With DFT (PBEsol), we obtain for Al2Cu2Ga (P3m1) a lattice parameter a of 4.119 Å, a unit-cell parameter c of 4.994 Å, a ρ_calc of 5.674 g/cm^3, an average nearest-neighbor distance of 2.464 Å and a smallest interatomic separation of 2.453 Å.
Calculations on Cs2Te3 (Cc) with DFT (PBE) yield a lattice parameter a of 8.638 Å, a b lattice parameter of 12.56 Å and a unit-cell parameter c of 8.739 Å.
With DFT-LDA, we obtain for Al6CuIrMo (Cm) a lattice parameter a of 5.640 Å, a b lattice parameter of 5.638 Å and a unit-cell parameter c of 9.739 Å.
With DFT (PBEsol), we obtain for Ca substituting for Sr in tetragonal SrHfO3 (I4/mcm) (1 in 6) a lattice parameter a of 5.686 Å, a unit-cell parameter c of 8.238 Å, a ⟨dNN⟩ (dopant site, 8-fold coordination) of 2.666 Å and a relative variation of the volume per atom of -0.903 %.
With DFT (PBE), we obtain for PPbSY (P4/mmm) a lattice parameter a of 4.106 Å, a unit-cell parameter c of 5.835 Å, a ρ_calc of 6.063 g/cm^3, an average nearest-neighbor distance of 2.903 Å and a smallest interatomic separation of 2.903 Å.
With DFT (PBE), we obtain for MnNiO6Ti2 (R3) a lattice parameter a of 5.094 Å and a unit-cell parameter c of 14.07 Å.
Calculations on a substitutional Li impurity at the Sn site (LiSn) in Cd2Se3Sn (P-3m1) (site fraction 1/4) with DFT (PBE) yield a lattice parameter a of 4.091 Å, a unit-cell parameter c of 9.995 Å, a ⟨dNN⟩ (dopant site, 6-fold coordination) of 2.894 Å and a relative variation of the volume per atom of -3.210 %.
Calculations on NbP (I41md) with DFT (PBE) yield a lattice parameter a of 3.345 Å and a unit-cell parameter c of 11.46 Å. In the lab, it shows a = 3.335, c = 11.379 Å (non-centrosymmetric tetragonal, 300 K, powder XRD).